DFT results

Compound  Symmetry  Method  Remark  Result  measured
FORh  P21/c, monoclinic  DFT-r2SCAN  -  computed smallest direct band-gap energy E_g,dir 0.90 eV  -
BiLuO4  P2/m, monoclinic  DFT-HSE06  -  computed smallest direct band-gap energy E_g,dir 1.80 eV  -
chalcopyrite LiInTe2  I-42d  DFT-HSE06  -  computed smallest direct band-gap energy E_g,dir 2.31 eV  band gap 1.46 eV (chalcopyrite)
Ba2ErSbO6  Fm-3m  DFT-HSE06  4f levels left out  computed smallest direct band-gap energy E_g,dir 5.81 eV  -
Cl2GaNa  Cmcm, orthorhombic  DFT-HSE06  -  computed smallest direct band-gap energy E_g,dir 2.54 eV  -
Al6C3N2  R-3m  DFT-HSE06  -  computed smallest direct band-gap energy E_g,dir 1.31 eV; ρ_calc 3.05 g/cm3  density 3.04 g/cm³
K2O6TeZr  Fm-3m, cubic  DFT-HSE06  -  computed smallest direct band-gap energy E_g,dir 4.27 eV  -
BaBr4Zn  Pnna, orthorhombic  r2SCAN+rVV10  -  computed smallest direct band-gap energy E_g,dir 4.39 eV  -
AgCuI4Zn  I-4, tetragonal  DFT-HSE06  -  computed smallest direct band-gap energy E_g,dir 3.00 eV  -
Sr2AgO2At  R-3m  DFT-r2SCAN  -  computed smallest direct band-gap energy E_g,dir 2.32 eV  -
AgLaTe2  P-421m, tetragonal  DFT-HSE06  -  computed smallest direct band-gap energy E_g,dir 1.64 eV  -
Cd2Cs2O3  P21/m, monoclinic  DFT-HSE06  -  computed smallest direct band-gap energy E_g,dir 2.33 eV  -
CdGa2S4  P-4m2, tetragonal  HSE06+D3  -  computed smallest direct band-gap energy E_g,dir 2.16 eV; ρ_calc 4.06 g/cm3; E_hull (compound itself excluded from the hull) 151 meV/atom  CdGa2S4 (I-4): smallest direct gap 3.44 eV (optical absorption); CdGa2S4 (defect chalcopyrite, I-4): density 4.03 g/cm³
BeMoO4  I-4, tetragonal  DFT-r2SCAN  -  computed smallest direct band-gap energy E_g,dir 4.61 eV  -
KY2CuTe4  P2/m  DFT-r2SCAN  -  computed smallest direct band-gap energy E_g,dir 1.25 eV  -
AsS4Tl3  R3m, rhombohedral  DFT-HSE06  -  computed smallest direct band-gap energy E_g,dir 2.24 eV  AsS4Tl3 (Pnma): band gap 1.8 eV
KNaO  Pnma, orthorhombic  DFT-HSE06  -  computed smallest direct band-gap energy E_g,dir 4.11 eV  -
NaGeSbTe3  P3m1  DFT-HSE06  -  computed smallest direct band-gap energy E_g,dir 1.36 eV  -
NaSbSe2  C2/c, monoclinic  r2SCAN+rVV10  -  computed smallest direct band-gap energy E_g,dir 0.64 eV  NaSbSe2 (Fm-3m): band gap 1.3 eV (298 K, approximate)
BiCuO8W2  P-1, triclinic  DFT-HSE06  -  computed smallest direct band-gap energy E_g,dir 2.38 eV  smallest direct gap 1.95 eV (triclinic, powder, UV-vis absorption)
GaAlSeS2  R-3m  DFT-HSE06  -  computed smallest direct band-gap energy E_g,dir 2.81 eV  -
AuTe2Y  P-421m, tetragonal  r2SCAN+rVV10  -  computed smallest direct band-gap energy E_g,dir 0.45 eV  -
Al2SrTe4  I422, tetragonal  r2SCAN+rVV10  -  computed smallest direct band-gap energy E_g,dir 1.95 eV  -
NaLaSiSe4  Ama2  DFT-HSE06  -  computed smallest direct band-gap energy E_g,dir 2.79 eV  -